First-principles data

According to rVV10, Sb2S3 [R-3m] (-0.5% biaxial strain in the (0001) plane) has a computed band gap of 0.29 eV. Experiment gives unstrained Sb2S3 (Pnma) a band gap of 1.63 eV (300 K, direct).

According to GW (G0W0@PBE), ScAlN2 [P-6m2, hexagonal] (+3% shear strain between [1-100] and [0001]) has a computed band gap of 2.70 eV.

According to optB88-vdW+U, Rb2MnF6 [Fm-3m] (+1.6% biaxial strain in the (111) plane, other dimensions held) has a computed band gap of 3.66 eV.

According to HSE06@PBE, HfZr3O8 [Cmmm, orthorhombic] has a computed band gap of 5.62 eV.

According to r2SCAN+D4, a 2D sheet of indium monoselenide (InSe) (-0.5% biaxial strain in its plane) has a computed band gap of 2.11 eV.

At the PBE0@PBE level, beta-Mg2P2O7 [C2/m] (-0.8% biaxial strain in the (001) plane) shows a computed band gap of 8.35 eV.

According to HSE06@PBE, CdZn3O4 [P3m1] has a computed band gap of 1.67 eV. Experimentally, CdZn3O4 (alloy, P63mc) has a band gap of 2.46 eV (film, near-band-edge luminescence).

At the B3LYP level, AgCd2CCl [P4/mmm, tetragonal] shows a computed band gap of 1.91 eV.

According to GGA-PBE, Hf5NbN6 [C2/m, monoclinic] (+1.5% biaxial strain in the (001) plane) has a computed band gap of 0.00 eV.

At the PBE0@PBE level, NaLaHfSnO6 [I-4, tetragonal] (+1.6% uniaxial strain along [110], other dimensions held) shows a computed band gap of 6.74 eV.

According to GGA-PBE, CdZn5S3Se3 [Cm, monoclinic] (-1% biaxial strain in the (001) plane) has a computed band gap of 1.46 eV.

At the GGA-PBEsol level, HfNbSi2 [Immm] shows a computed band gap of 0.00 eV.